Simulation summary

At the DFT (r2SCAN) level, SrLaTe2 (R-3m, no. 166) shows a volume of 35.6 Å³ per atom.

According to DFT (r2SCAN), a (11-23)-oriented Nd2Fe15Al2 surface (R-3m, no. 166) has a surface energy of 1.82 J/m².

According to DFT (r2SCAN), Sc2CuSi2 (P4/mbm, no. 127) has a net magnetic moment of 0.00 μB per atom.

According to DFT (r2SCAN), Na3InZrSiO4(PO4)2 (Cc, no. 9) has a volume of 13.6 Å³ per atom.

According to AMSET (on r²SCAN's bands), ordered Mg0.4Cd0.6Te0.2S0.8 (P21, no. 4) (light: lamp, lifetime: 1, gap: HSE06, bands: semilocal) has a mobility of electrons in the cell of 150.6 cm²/(V s) and a mobility of holes in the cell of 4.9 cm²/(V s).

According to hybrid DFT (HSE06), K3FeAs2O6 (P-3m1, no. 164) (remark: the magnetic order is undecided) has a net magnetic moment of 0.00 μB per atom.

According to AFQMC on cohesion (with the RPA's size correction), Rb2KAsBr6 (Fm-3m, no. 225) has a cohesive energy by AFQMC of 2.748 eV per atom and a share of the cohesive energy that comes from correlation of 40 %.

At the hybrid DFT (HSE06) level, InAsTe3 (R3m, no. 160) (remark: without spin-orbit coupling) shows a computed band gap of 0.17 eV.

At the PBEsol+DMFT at 600 K level, Mn3OF5 (C2/m) shows a magnetic ions' share of the states at the poorer edge of that gap of 74 %.

According to PBEsol+DMFT at 600 K with J = 0.9 eV and a fixed double counting, HfMnP (Pnma, no. 62) (j: 0.9, double counting: fixed, bands: pbesol, kelvin: 600) has a magnetic ions' share of the states at the poorer edge of the gap by DMFT, taken as 0 if there is no gap or a wide band sets it of 0.00 %.

At the anisotropic Eliashberg theory in r²SCAN level, ZrTaN (P4/nmm, no. 129) shows a superconducting temperature by anisotropic Eliashberg theory in r2SCAN of 4.7 K.

According to HSEsol, AgGaTe2 (I-42d, no. 122) has a net magnetic moment of 0.00 μB per atom.

According to r²SCAN+U, PbCuF6 (P-1, no. 2) has a formation energy of -2.02 eV per atom.

At the DFT (r2SCAN) level, a (133)-oriented La2Ni4Zn5 surface (Fmmm, no. 69) (spin-paired calculation) shows a surface energy of 1.16 J/m².

According to derived from diffusion Monte Carlo on cohesion (with LDA's fixed nodes) and from the RPA on formation and cohesion (on r²SCAN's orbitals), Se (R-3) has a shortfall of the RPA's cohesive energy of 0.10 eV per atom.

At the r²SCAN+U level, Cu3Nb2O8 (P-1, no. 2) shows a density of 5.59 g/cm³ and an energy above competing phases of 16 meV/atom.

At the DFT (r2SCAN) level, ZnSeO4 (I-4, no. 82) shows a volume of 16.7 Å³ per atom.

In experiments on Hg3Te2Cl2 (I213), the band gap is 2.63 eV (295 K, absorption edge). At the GW (G₀W₀@HSE06) level, Hg3Te2Cl2 (I213) shows a computed band gap of 3.37 eV.

According to r²SCAN+rVV10, BaZr(BO3)2 (R-3) has a formation energy of -3.22 eV per atom.

At the DFT (r2SCAN) level, a (01-12)-oriented Ag3AsS3 surface (R3c, no. 161) shows a surface energy of 0.24 J/m².

According to r²SCAN+rVV10, Zr3TaSe8 (R-3m) has a density of 5.98 g/cm³, an energy above competing phases of 37 meV/atom, a cohesive energy of 5.37 eV/atom and a states at Fermi level of 0.34 per eV per atom.

At the DFT (r2SCAN) level, a (010)-oriented Cu2ZnGeSe2S2 surface (Pmn21, no. 31) shows a surface energy of 0.21 J/m².

At the DFT (r2SCAN) level, Ta3Fe8Ga (P3m1, no. 156) shows a shear modulus of 92 GPa and a Young's modulus of 235 GPa.

According to hybrid DFT (HSE06), BaCaSn (Pnma, no. 62) has a volume of 38.3 Å³ per atom.